Calculated properties

| Formula | Symmetry | System | Functional | Remark | Result | experimental value |
|---|---|---|---|---|---|---|
| SrClI | P3m1, no. 156 | - | rVV10 | - | volume 37.0 Å³/atom | - |
| C3BrN | P21/m | - | r²SCAN+D3(BJ) | - | electron effective mass 1.01 m_e | - |
| In2Al3As3Sb2 | R3m, no. 160 | - | PET-OMat-S (machine-learned potential) | - | formation energy -0.21 eV/atom | - |
| potassium azide | R-3m, no. 166 | - | PET-OMat-S (machine-learned potential) | without LO-TO splitting | highest zone-center phonon 2165 cm-1 | KN3 (I4/mcm): highest zone-centre phonon 2030 cm⁻¹ (powder, IR spectroscopy) |
| Ba2SrMnReO8 | R3m | - | HISS | - | volume 15.8 Å³/atom | - |
| barium nickel trioxide | P6_3mc, no. 186 | -1.5% uniaxial deformation along [11-20] | optB88-vdW | doubtful | volume 13.3 Å³/atom | unstrained BaNiO3 (P63mc): volume 13.20 Å³/atom (diffraction) |
| Ta3Ru | Fm-3m | - | PBEsol | - | resistivity at 300 K 8.6 μΩ cm | - |
| V2WTi2 | R-3m, no. 166 | - | OFR2 | - | density of states within about 0.2 eV of the Fermi level 1.477 states/eV per atom | - |
| CuInAl4O8 | F-43m, no. 216 | - | r2SCAN | - | volume 9.9 Å³/atom | - |
| Ca2CdO3 | P-3m1, no. 164 | - | LDA | - | static dielectric constant 15.0 | - |
| InAl2PAs2 | Immm, no. 71 | - | HSE06 | without LO-TO splitting | highest zone-center phonon 282 cm-1 | - |
| In3AlSe6 | Cm, no. 8 | - | r²SCAN+D3(BJ) | - | hole mass (harmonic mean over directions) 0.826 m_e | - |
| Na2SiSeO6 | R3, no. 146 | - | r²SCAN0 | - | computed smallest direct gap 6.808 eV | - |
| SbN9 | R-3, no. 148 | - | evGW@r²SCAN | - | computed smallest direct gap 5.339 eV | - |
| Ga5P2As3 | C2, no. 5 | - | GFN1-xTB (tight binding) | - | lowest optical phonon at the zone centre (negative if imaginary) 79.41 cm⁻¹ | - |
| RbBiSeTe | R3m | - | r2SCAN | without LO-TO splitting | highest zone-center phonon 143 cm-1 | - |
| MoNi5 | P-62m | - | BEEF-vdW | - | lowest optical phonon at the zone centre (negative if imaginary) 139.1 cm⁻¹ | - |
| MgZnSi2As4 | I-4 | - | HSE12s | - | computed smallest direct gap 1.785 eV | - |
| BaZrV2O8 | P-3m1, no. 164 | - | BEEF-vdW | - | elastic constant C33 83.70 GPa; elastic constant C44 28.09 GPa; Poisson's ratio (Hill average) 0.300; longitudinal speed of sound in a polycrystal 5.237 km/s; transverse speed of sound in a polycrystal 2.798 km/s; elastic Debye temperature 359.1 K | - |
| PbZn3Te2Se2 | Cmm2, no. 35 | - | PBEsol | - | bulk modulus 40 GPa | - |
| TiAg | P4/mmm, no. 123 | - | LDA | - | density of states within about 0.2 eV of the Fermi level 1.123 states/eV per atom; mean Fermi velocity 3.855 10⁵ m/s | - |
| Cu2ZrP2 | P-3m1, no. 164 | +4.5% strain along the [0001] axis, no transverse cell relaxation | vdW-DF3-opt1 | - | density of states within about 0.2 eV of the Fermi level 0.175 states/eV per atom | - |
| diamond-cubic germanium | Fd-3m, no. 227 | at 2 GPa | HSE06 | - | computed smallest direct gap 1.049 eV | - |
| AlB2-type VB2 | P6/mmm | - | HISS | - | computed band gap 0.00 eV | band gap 0 eV (a metal, no gap) |
| Nb2TiNi | P4mm, no. 99 | - | WC | - | computed band gap 0.00 eV | - |
| TiRu2RhAl2 | Cmmm | - | PET-OMat-S (machine-learned potential) | - | shear modulus (Hill average) 102.7 GPa; Young's modulus (Hill average) 263.4 GPa; Poisson's ratio (Hill average) 0.282; longitudinal speed of sound in a polycrystal 6.467 km/s; transverse speed of sound in a polycrystal 3.563 km/s; elastic Debye temperature 491.5 K | - |
| Ba3Sr | Cmmm, no. 65 | - | MS1 | - | density of states within about 0.2 eV of the Fermi level 1.252 states/eV per atom | - |
| Sn2Ge4Se2Te3S | Cm | - | HSE06 | doubtful | electron effective mass 0.19 m_e | - |
| BeAg2IBr3 | Cm, no. 8 | - | HSE06 | doubtful: it includes the strain energy of another functional's geometry | energy of mixing from BeAg2I4 and BeAg2Br4 in the I-42m structure -0.788 meV/atom | - |
| MgLa2Zn | P4/mmm | - | PBEsol | - | lattice constant a 3.774 Å; lattice constant c 7.680 Å; density 5.579 g/cm³; mean distance to the nearest neighbour 3.235 Å | - |
| Ni2GeO6 | C2/m, no. 12 | - | r²SCAN+rVV10 | - | volume 10.0 Å³/atom | - |
| Pd5SnSe2 | I4/mmm | +3% biaxial strain in the (001) plane, other dimensions held | HSE06+D3(BJ) | - | density of states within about 0.2 eV of the Fermi level 0.408 states/eV per atom; mean in-plane stress, positive in tension 4.761 GPa | - |